Calculated properties

1. Zn₂HgCd₃Te₆ (Cm), (100) biaxial strain, ε = +3%: DFT (PBEsol) calculated energy band gap 0.33 eV
2. cristobalite-type AlPO4 (I-4), +2.25% uniaxial strain along [100], other dimensions held: HSE06 hybrid DFT calculated energy band gap 7.41 eV; vs experiment: unstrained AlPO4 (phase not stated): optical gap = 8.1 eV
3. Cu2Si (P-62m), on the lattice of Pd2Si: HSE06 hybrid DFT calculated energy band gap 0.00 eV
4. Nb₄C₃N (Fmm2): HSE06 hybrid DFT calculated energy band gap 0.00 eV
5. NbTiN₂ (I4₁/amd): DFT (PBEsol) calculated energy band gap 0.00 eV
6. AgZn₂BaSi (I4mm): SOGGA calculated energy band gap 0.00 eV
7. ordered In₀.₅Al₀.₅P (P4̄m2), (001) biaxial strain, ε = +2%: vdW-DF2 calculated energy band gap 0.99 eV; vs experiment: In0.5Al0.5P (alloy, F-43m): smallest direct gap = 2.61 eV (film, 6e+17 carriers per cm³, p-type cladding layer in laser structure, photoreflectance)
8. In₄N₂PAs (I4̄), (001) biaxial strain, ε = -1.5%: HSEsol calculated energy band gap 0.53 eV
9. altaite (PbTe), uniaxially strained by +2.25% along [110]: AM05 calculated energy band gap 0.63 eV; vs experiment: unstrained PbTe (rock salt, Fm-3m): band gap = 0.31 eV (300 K)
10. Al₄In₂P₃Sb₃ (P3m1), (112̄0) biaxial strain, ε = -2%: HSE06 hybrid DFT calculated energy band gap 0.17 eV
11. PbB₂ZrS₃O₃ (P1): PBE0-1/3 calculated energy band gap 4.64 eV
12. ordered In₀.₅Al₀.₅Sb (P4̄m2), (001) biaxial strain, ε = +0.8%: DFT (PBEsol) calculated energy band gap 0.43 eV
13. SnAl₂MgO₆ (R3), (0001) biaxial strain, ε = +0.5%: PBE0-1/3 calculated energy band gap 6.66 eV
14. AgCu2AsSe4 (I-42m): HSE06 hybrid DFT (remark: doubtful) calculated energy band gap 0.59 eV
15. Tl₂SrBa₂AsP₃ (Cm), same cell size and shape as Ba₂SrIn₂AsP₃: HSE06 hybrid DFT calculated energy band gap 0.45 eV
16. Al₃Pt₂Lu (P6/mmm): r2SCAN meta-GGA calculated energy band gap 0.00 eV
17. IrLaCa (I4mm), same cell size and shape as CaLaNi: r2SCAN meta-GGA calculated energy band gap 0.00 eV
18. MoV₄ (R3̄m): GW (G0W0@PBEsol) calculated energy band gap 0.00 eV
19. TaNb2Si3C6 (P3m1): PBEsol+SOC calculated energy band gap 0.00 eV
20. Mg₂PN₃ (Cmc2₁), (100) biaxial strain, ε = -2%: HSE06 hybrid DFT calculated energy band gap 5.28 eV; vs experiment: unstrained Mg2PN3 (Cmc21): optical gap = 5.0 eV (at an unstated temperature, by diffuse reflectance spectroscopy)
21. CuAu₂Ta (P4mm): HSE06 hybrid DFT calculated energy band gap 0.00 eV
22. Zn4SSe3 (P3m1), -1.5% biaxial strain in the (0001) plane, other dimensions held: GW (G0W0@HSE06) calculated energy band gap 3.12 eV
23. ZrS2 (P63mc), -1.5% biaxial strain in the (0001) plane: HSE06+D3 calculated energy band gap 1.77 eV; vs experiment: unstrained ZrS2 (1T octahedral layered, P-3m1): band gap = 1.68 eV
24. LuSc3B8 (P6/mmm): DFT (PBEsol) calculated energy band gap 0.00 eV
25. TiZr₂C (P6̄m2): HSE06 hybrid DFT calculated energy band gap 0.00 eV
26. Cu₆As₂O₆SeS (R3): DFT (PBEsol) calculated energy band gap 0.00 eV
27. TaScN₂ (R3m): HSE06 hybrid DFT (remark: doubtful) calculated energy band gap 0.29 eV
28. B1 LiCl: GLLB-SC calculated energy band gap 10.63 eV; vs experiment: band gap = 9.5 eV (rock-salt, approximate)
29. SnAlMn (Pnma), (001) biaxial strain, ε = +0.8%: DFT (PBEsol) calculated energy band gap 0.30 eV
30. GaAl₃In₄O₁₂ (P1̄): B3LYP calculated energy band gap 4.12 eV
31. AlBN₂ (Pc), uniaxially strained by +1.5% along [001]: rev-vdW-DF2 calculated energy band gap 2.72 eV
32. CdBa₂O₃ (Immm): MN12-SX calculated energy band gap 3.17 eV